* trigonal tripotassium sodium diselenate: r²SCAN+rVV10 volume 15.3 Å³/atom; vs expt.: volume 16.29 Å³/atom (diffraction)
* Lu6WO12 (R-3): r2SCAN volume 12.8 Å³/atom
* Li2ReBr6 (C2/m, #12): r²SCAN+rVV10 volume 25.5 Å³/atom
* wolframite-type scandium niobate: r2SCAN volume 11.6 Å³/atom
* K2TeSe3 (P21/c): r2SCAN volume 36.3 Å³/atom
* Sr2AlSbO6 (Fm-3m): r2SCAN volume 11.7 Å³/atom
* Mg4MnPd15 (P4/mmm, #123): r2SCAN volume 15.1 Å³/atom
* Y2Si2O7 (P21/m): r2SCAN volume 12.8 Å³/atom; vs expt.: volume 12.79 Å³/atom (diffraction)
* Sb2TeSe2 (R3m, #160): r²SCAN+D4 volume 29.2 Å³/atom; vs expt.: volume 28.79 Å³/atom (diffraction)
* Gd2TeO6 (P212121): r2SCAN volume 13.7 Å³/atom; vs expt.: volume 13.61 Å³/atom (diffraction)
* Sc2Te3 (Fddd), no spin: r²SCAN+rVV10 volume 29.7 Å³/atom; vs expt.: Sc2Te3 (Fddd): volume 29.41 Å³/atom (298 K, diffraction)
* K2TiTeO6 (R3): r²SCAN+rVV10 volume 14.5 Å³/atom
* La2PbHO (P4/nmm, #129): r²SCAN+rVV10 volume 22.4 Å³/atom
* NiAl2S4 (P-3m1): r²SCAN+U+rVV10 volume 19.5 Å³/atom
* Y3U2O10 (C2/m): r²SCAN+rVV10 volume 12.5 Å³/atom
* Bi3SbSe6 (P2_1/m, #11): r²SCAN+rVV10 volume 29.2 Å³/atom
* sodium lanthanum titanate (Pmn2_1, #31): HSE06 volume 11.4 Å³/atom
* MnCo6Al5 (Cmmm): r2SCAN volume 11.4 Å³/atom
* Cd8Sn4Ge4BiP15 (P1): r²SCANh volume 24.4 Å³/atom
* DyCd8 (I4/mmm): r2SCAN volume 22.1 Å³/atom
* Ba3Sb2O8 (R-3m, #166): r2SCAN volume 17.6 Å³/atom
* BiIn3Te2 (I4/mmm): r²SCAN+rVV10 volume 29.8 Å³/atom
* Pb15TiO17 (Pmm2, #25): r²SCAN+rVV10 volume 18.6 Å³/atom
* CuMg24Zn7Te32 (P-42m): r²SCAN+rVV10 volume 31.9 Å³/atom